With PBEsol, we obtain for Mg2HgZn2Se5 (space group R3m) (+1% strain applied along the [11-20] axis) a softest optical mode frequency at q = 0 (negative if unstable) of 20.30 cm⁻¹.
Calculations on SrZn2Ga (space group R-3m) with HSE06 yield a softest optical mode frequency at q = 0 (negative if unstable) of 16.67 cm⁻¹.
With rVV10, we obtain for Pt3S2Se4 (space group P-3m1) a softest optical mode frequency at q = 0 (negative if unstable) of 27.83 cm⁻¹.
Calculations on ZnO (space group F-43m) (+1.5% strain applied along the [001] axis) with Tersoff (force field) yield a volume of 12 Å³/atom. In the lab, unstrained ZnO (P63mc) shows a volume of 11.90 Å³/atom (293 K, diffraction).
Calculations on HgPbS2 (space group P-4m2) with PBE0+SOC yield a theoretical lowest direct bandgap of 2.200 eV.
Calculations on In2MnSnS4 (space group I-42m) with r²SCAN yield a formation energy from the elements of -0.6 eV per atom.
With LC-ωPBE, we obtain for Lu2YAlO6 (space group R-3) a theoretical band gap of 11.1 eV.
Calculations on In3AlP3As (space group Amm2) ((010) in-plane biaxial strain of -1.2%) with HSE06 yield a theoretical band gap of 1.6 eV.
With HSE06, we obtain for Cd4SnSiO8 (space group F-43m) (remark: doubtful: it includes the strain energy of another functional's geometry) a formation energy from the elements of -1.5 eV per atom.
Calculations on BeAg2TiS4 (space group I-42m) (uniaxial strain ∥ [100]: -3%, transverse dimensions constant) with PET-OMat-S (machine-learned potential) yield a ΔE vs. the undeformed cell of 4.865 meV atom⁻¹ and an axial stress under uniaxial loading (tensile positive) of -2.569 GPa.
Calculations on Lu3LiAl2 (space group P4/mmm) with PET-MAD-S 1.6 (machine-learned potential) yield a formation energy from the elements of -0.3 eV per atom.
With PBEsol, we obtain for α-ZnP2 (space group P4_32_12) (strained +3% in shear between [001] and [100]) a ΔE vs. the undeformed cell of 2.552 meV atom⁻¹ and a shear stress τ of 1.381 GPa.
Calculations on Mg2SiO4 (space group Cmc2_1) with PBEsol yield a softest optical mode frequency at q = 0 (negative if unstable) of 99.15 cm⁻¹, a mean clamped-ion dielectric constant of 3.324 and a long-wavelength refractive index n_∞ averaged over polarisation directions of 1.823. Measurements on Mg2SiO4 (olivine) find a refractive index of 1.651 (at 589 nm, mean index).
With r²SCAN, we obtain for InGa4P5 (space group I-4m2) a theoretical density of 4.280 g/cc, a mean nearest-neighbour distance of 2.385 Å, a cell length a of 3.913 Å, a lattice parameter c of 27.81 Å and a mean distance d_avg of the 4 nearest atoms from the P site of 2.401 Å.
With PBEsol, we obtain for MgHgTe2 (space group I-42d) (at a pressure of 3 GPa) (remark: doubtful) a mean clamped-ion dielectric constant of 8.667 and a long-wavelength refractive index n_∞ averaged over polarisation directions of 2.944.
With PBEsol, we obtain for Ag2LiGaF6 (space group Fm-3m) (lattice parameters set to K2LiGaF6 values) a theoretical lowest direct bandgap of 2.283 eV.
Calculations on Zn2GeO4 (space group Cmc2_1) with r2SCAN+D3(BJ) yield a mean clamped-ion dielectric constant of 4.377 and a long-wavelength refractive index n_∞ averaged over polarisation directions of 2.092. In experiments on Zn2GeO4 (hexagonal, R-3), the refractive index is 1.769 (at 589 nm, in the basal plane).
Calculations on Cu3ScAl2O6 (space group C2/m) with PET-OMAD-S (machine-learned potential) yield a B_0 of 165 GPa.
With PBEsol, we obtain for Ag4Au2In (space group Cm) a formation energy from the elements of -0.1 eV per atom.
Calculations on Zr6WPt (space group I4/mmm) (at a pressure of 3 GPa) with HSE06 yield a theoretical band gap of 0.0 eV.
Calculations on La2Al2Se3S (space group Pm) with PBEsol yield a formation energy from the elements of -1.4 eV per atom.
With PBEsol, we obtain for SnPb4Se2Te3 (space group R3m) (remark: without LO-TO splitting) a maximum zone-center phonon frequency (no LO-TO splitting) of 138 cm⁻¹.
With r²SCAN, we obtain for BePbSb2 (space group I-42d) (+2% biaxial strain in the (100) plane, other dimensions held) a softest optical mode frequency at q = 0 (negative if unstable) of 46.82 cm⁻¹.
With PBEsol, we obtain for TaNiRhZn (space group I-4m2) (lattice parameters set to TaIrRhZn values) a near-Fermi-level density of states (DOS, window half-width ≈ 0.2 eV) of 0.812 states/eV per atom, an avg. Fermi velocity v_F of 1.974 10⁵ m/s, a maximum site-projected spin moment of 0.000 Bohr magnetons, a ħω_p,c of 2.839 eV and a ρλ along the c-axis of 18.76 10⁻¹⁶ Ω m².
Calculations on Pb6ZnSe7 (space group I4/mmm) with r²SCAN yield a formation energy from the elements of -0.6 eV per atom.
With PBEsol, we obtain for Zr2Se (space group P6_3/mmc) (+1.5% equibiaxial strain in (11-20), other strain components zero) a near-Fermi-level density of states (DOS, window half-width ≈ 0.2 eV) of 0.564 states/eV per atom, a ΔE vs. the undeformed cell of 8.451 meV atom⁻¹ and a mean in-plane normal stress in the tension-positive convention of 4.077 GPa.
Calculations on GaBiSbInO6 (space group R3) (at a pressure of 2 GPa) with r²SCAN yield a theoretical lowest direct bandgap of 3.536 eV.
With r²SCAN, we obtain for t-HfO2 (at a pressure of 2.5 GPa) a ΔV/V_0 of -1.198 %.
With HSE06, we obtain for Sn3Pb5O12 (space group P1) ((001) in-plane biaxial strain of -0.5%) a theoretical band gap of 1.7 eV.
With HISS, we obtain for Sr8RuIr3 (space group Pm-3m) a theoretical band gap of 0.0 eV.
With PBEsol, we obtain for Al3B2P4Sb (space group R3m) (lattice parameters set to Al3B2As4Sb values) a softest optical mode frequency at q = 0 (negative if unstable) of 48.05 cm⁻¹.
Calculations on BaMg (space group P4/mmm) with HSE06 yield a theoretical band gap of 0.0 eV.